Computed values

compound & symmetry & functional & V/N [Å^3/atom] & experiment \\
\hline
Sb₂SeTe₂ & R-3m & PBE+D4 & 29.9 & - \\
TiNiGe₂ & Pmn2₁ & PBE & 15.0 & - \\
ordered AlSb₀.₄P₀.₂As₀.₄ & Cm & PBEsol & 24.7 & - \\
GaP & - & optB88-vdW & 21.0 & volume = 20.24 Å³/atom (diffraction) \\
In₂AlBAs₄ & Pmm2 & r²SCAN & 22.9 & - \\
ordered Al₀.₂₅In₀.₅Ga₀.₂₅As & P-42m & PBEsol & 25.4 & - \\
ZrTaNbVC₄ & R3m & PBEsol & 10.8 & - \\
CsI₃ & Pnma & PBE & 53.5 & volume = 47.45 Å³/atom (diffraction) \\
ordered YAl₀.₅In₀.₅N₂ & Pmm2 & revPBE & 13.1 & - \\
PbSnSeTe & R3m & PET-OMat-S (machine-learned potential) & 31.6 & - \\
TiO2 & P3121 & SevenNet-l3i5 (machine-learned potential) & 20.2 & TiO2 (P42/mnm): volume = 10.39 Å³/atom (300 K, diffraction) \\
Ba₂SrHfTi₂O₉ & P3m1 & SevenNet-l3i5 (machine-learned potential) & 13.5 & - \\